DFT results

RbFe₂Se₃ (Cmcm) by r²SCAN+rVV10 -> computed E_g^dir 1.27 eV
Ta3Nb2WSi2 (C2) by DFT (PBE) -> ρ 12.00 g/cm3, energy above the convex hull of competing phases 82 meV atom⁻¹, cohesive energy 7.37 eV/atom, N(E_F) 0.65 per eV per atom
NaNi2O4 (P2/m) by r²SCAN+U -> computed band gap E_g 0.54 eV
Mn3Pd2O8 (C2/m) by DFT (PBE) -> ρ 5.67 g/cm3, energy above the convex hull of competing phases 121 meV atom⁻¹, cohesive energy 4.57 eV/atom
MnNi₃Be₄ (R3̄m) by r²SCAN+rVV10 -> maximum local moment m_max 2.99 Bohr magnetons, saturation magnetization 0.00 T, absolute spin polarisation at the Fermi level 0.0 %, lowest energy among non-FM spin configurations, referenced to FM -17 meV per magnetic atom
HgCdSe2 (P212121) by r²SCAN+rVV10 -> ρ 7.00 g/cm3, energy above the convex hull of competing phases 51 meV atom⁻¹, cohesive energy 2.31 eV/atom
Fe₃Os₃Ga₂ (P4̄m2) by r2SCAN meta-GGA -> formation energy 0.03 eV/atom
Mn₂FeCl₆ (Pnnm) by r²SCAN+U -> volume 22.2 Å3/atom
SrCeN2 (P4/nmm) by r2SCAN meta-GGA -> formation energy -1.35 eV/atom
La₂Mg₃N₄ (P3̄m1) by r2SCAN meta-GGA -> volume 15.5 Å3/atom
CsHgScTe₃ (Cmcm) by r2SCAN meta-GGA -> magnetic moment 0.00 μB per atom
LaAcMo2N6 (Pm) by r²SCAN+D4 -> volume 13.3 Å3/atom
NaCoMn₂O₆ (Cm) by DFT (PBE) -> formation energy -1.51 eV/atom
ScTi4S5 (C2) by r2SCAN meta-GGA -> magnetic moment 0.00 μB per atom
SrMgSi (P4/nmm) by r2SCAN meta-GGA -> magnetic moment 0.00 μB per atom
CrMoH₂Cl₄ (P4/m) by r2SCAN meta-GGA -> magnetic polarization (J = μ_0M) from r2SCAN 0.00 T
DyPtGe₂ (Immm) by r2SCAN meta-GGA (remark: 4f moments left out) -> magnetic moment 0.00 μB per atom
MnTcO₃ (R3̄) by HSE06 hybrid DFT -> computed E_g^dir 2.97 eV, ρ 5.91 g/cm3, energy above the convex hull of competing phases -9 meV atom⁻¹
zavaritskite (BiOF) by r2SCAN meta-GGA -> computed band gap E_g 3.05 eV; vs experiment: optical gap 3.67 eV (from a Tauc plot for an indirect gap, at an unstated temperature, by diffuse reflectance, on a powder)
Rb₂CoPdF₆ (C2/m) by r²SCAN+U -> volume 15.8 Å3/atom
TlFeO₂ (R3̄m) by r2SCAN meta-GGA -> formation energy -1.15 eV/atom
AcSI (R3̄m) by HSE06 hybrid DFT -> computed E_g^dir 4.23 eV
KCoFeSe₂ (I4̄m2) by r2SCAN meta-GGA -> formation energy -0.65 eV/atom
MnFeCoNi (P4mm) by r2SCAN meta-GGA -> volume 11.9 Å3/atom
CaNi3Mn4O12 (Im-3) by r2SCAN meta-GGA -> volume 9.3 Å3/atom
CsCrBr3 (P4/mbm) by r²SCAN+U+rVV10 -> ρ 4.65 g/cm3, energy above the convex hull of competing phases 22 meV atom⁻¹, N(E_F) 0.06 per eV per atom
K₃TeF (Pm3̄m) by HSE06 hybrid DFT -> computed E_g^dir 3.48 eV
TcNiAl₂ (Fm3̄m) by r2SCAN meta-GGA -> computed band gap E_g 0.00 eV
BaPrCuTe₃ (Cmcm) by DFT (PBE) (remark: 4f levels left out) -> computed E_g^dir 0.80 eV
Ir₂Si (Pnma), compare: mixture by RPBE -> volume calculated with the RPBE functional 13.91 Å3/atom, RPBE enthalpy of formation ΔH_f at 0 K -0.452 eV/atom
CdZn₇ (P6̄m2) by r2SCAN meta-GGA -> ρ 7.47 g/cm3, energy above the convex hull of competing phases 50 meV atom⁻¹, cohesive energy 1.37 eV/atom, N(E_F) 0.19 per eV per atom
Lu₂CdTiO₆ (R3) by r2SCAN meta-GGA -> ρ 8.02 g/cm3, cohesive energy 6.26 eV/atom